BaCo₂B₂ (I4/mmm)
functional: r2SCAN+rVV10
density of states N(E) averaged over approximately E_F ± 0.2 eV: 0.354 states/eV per atom

ScTiIr (Pnma)
functional: MACE-MPA-0 (machine-learned potential)
bulk modulus B_0: 128 GPa

Sn3Ge8Si (Pmm2)
functional: PBEsol
density of states N(E) averaged over approximately E_F ± 0.4 eV: 0.096 states/eV per atom

Pd₅Sn (100) surface (C2/m), 4.1 Å film
functional: HSE06
theoretical band gap E_g: 0.00 eV

Ca₂Pd₂Bi, film with its surfaces parallel to the (100) planes, about 8 Å thick (on the ordered crystal's own axes), with Ba for the outermost Ca
functional: PBEsol
average nearest-neighbor distance: 2.862 angstrom
thickness between the outermost atoms: 7.018 angstrom
nearest-neighbor distance between a substituted site and the rest of the film: 3.098 angstrom

Nb₃Ru₄Al (110) surface (P4/mmm), 8.7 Å film
functional: HISS
theoretical band gap E_g: 0.00 eV

Zr₅P₂Se₄ (C2/m), Sc_Zr defect (site 1 of 3), 1 in 15
functional: r2SCAN+SOC
remark: doubtful: it includes the strain energy of another functional's geometry
ΔE_sub: -0.66 eV

Rb3LuSc2Po6 (C2/m)
functional: PBEsol
remark: doubtful: it relaxed to a cell whose proportions differ from the given one's by over 8%
static dielectric constant κ: 17.7

Co₂Pt₃Ni (P3̄), V_Pt[0] defect, 36-atom cell, from the pure elements
functional: r2SCAN
remark: doubtful: it includes the strain energy of another functional's geometry
E_form: 1.32 eV

Ta₃W₄Mo₂ (0001) surface (P3̄m1), 16.5 Å film
functional: SCAN+rVV10
theoretical band gap E_g: 0.00 eV

Cd₂Sn₂AsSb₃ (C2), Ag_Cd defect, 1 in 8
functional: r2SCAN
unit-cell edge length a: 14.21 angstrom
length of lattice vector b: 6.444 angstrom
cell length c: 6.404 angstrom
average distance from the dopant site to its 4 nearest neighbors: 2.692 angstrom
ΔV_atom/V_atom: -0.971 %

TiAgAl₂ (P4mm), V_Al[0] defect (next to 4 Ag and 8 Al), 32-atom cell, from the pure elements
functional: r2SCAN
E_form: 0.29 eV

YIn₃ (C2/m), In_Y[0] defect (site 2 of 2), 36-atom cell, In-rich
functional: r2SCAN
E_form: 0.54 eV

HfZrCoSi₂ (C2/m), Co_Hf[0] defect, 30-atom cell
functional: r2SCAN
spin polarization P close to the Fermi level: -3.14 %
total spin moment m_s of the cell: 5.988 Bohr magnetons
highest spin moment of any atom: 1.733 Bohr magnetons

Na3MoO3F3 (R3)
functional: DD-r2SCANH
theoretical largest gap near E_F: 8.091 eV
theoretical occupied-unoccupied gap: 8.091 eV

NiAgAl₃ (112̄0) surface (R3m), 7.1 Å film
functional: BEEF-vdW
WF: 4.33 eV

Ag₂In₃ (P4/mbm)
functional: PBEsol
average volume per atom: 21.9 A^3/atom

InGa4AlSb6 (Pm), neutral In-on-Ga antisite (site 1 of 4), 24-atom cell
functional: HSE06
theoretical largest gap near E_F: 0.728 eV
theoretical occupied-unoccupied gap: 0.728 eV

RbLiCl2 (P4/nmm)
functional: WC
remark: doubtful: it includes the strain energy of another functional's geometry
formation energy per atom: -1.93 eV/atom

Mg₂CdHgTeSe₃ (P1)
functional: PBEsol
conduction-band effective mass: 0.11 m0

Ti₃Sn (Pm3̄m), Sc_Ti defect, 1 in 24
functional: HSE06
ΔE_sub: 0.06 eV

Ni₃Pt₄In (Pmmm)
functional: PBEsol
total magnetic moment per atom: 0.34 μB/atom

fcc iron (Fm3̄m), Al_Fe defect, 1 in 27
functional: PBEsol
remark: doubtful
density of states N(E) averaged over approximately E_F ± 0.4 eV: 1.373 states/eV per atom
spin polarization P close to the Fermi level: 0.46 %
total spin moment m_s of the cell: 9.243 Bohr magnetons
highest spin moment of any atom: 1.308 Bohr magnetons

Ti₃Al₃Si₂C₄ (P3̄m1), Al_Ti[0] defect (6-fold site), 48-atom cell, from the pure elements
functional: MACE-MPA-0 (machine-learned potential)
E_form: 2.21 eV

CdAlBiTe (R3m), P_Te defect, 1 in 7
functional: r2SCAN
unit-cell edge length a: 4.502 angstrom
cell length c: 22.42 angstrom
average distance from the dopant site to its 4 nearest neighbors: 2.464 angstrom
ΔV_atom/V_atom: -2.318 %

TiPdGe (P-62m)
functional: r2SCAN
average volume per atom: 15.6 A^3/atom
experiment: volume = 15.52 Å³/atom (293 K, diffraction)

FrNa₂AsS₄ (100) surface (I4̄2m), 14.4 Å film
functional: HSE06
theoretical band gap E_g: 3.17 eV

Pt₅Pd₃ (110) surface (P4/mmm), 7.8 Å film
functional: PBEsol
WF: 5.51 eV

Hf₂ZrTiN₄ (R3̄m)
functional: r2SCAN+rVV10
density of states N(E) averaged over approximately E_F ± 0.2 eV: 0.329 states/eV per atom

GaAl₂N₃ (100) surface (I4̄m2), 9.4 Å film
functional: LDA
remark: doubtful: it includes the strain energy of another functional's geometry
surface energy γ: 2.47 J/m2

CaY₂Cu₆ (P6/mmm), V_Cu[0] defect, 27-atom cell
functional: LDA
density of states N(E) averaged over approximately E_F ± 0.4 eV: 0.590 states/eV per atom

Rb₂FeI₄ (P2₁)
functional: PBEsol0
theoretical occupied-unoccupied gap: 3.974 eV
highest spin moment of any atom: 3.562 Bohr magnetons